Calculated properties

crystal, space group, system, experimental value, functional, mean atomic volume [Å³/atom]
rock salt silver(I) fluoride, "Fm3̄m, no. 225", uniaxially strained by -1.2% along [001], unstrained AgF (Fm-3m): volume = 14.89 Å³/atom (diffraction), LDA, 13.7
ScNaF₄, "R3̄m, no. 166", -, "ScNaF4 (P31): volume = 12.50 Å³/atom (293 K, diffraction)", GGA-PBE, 12.7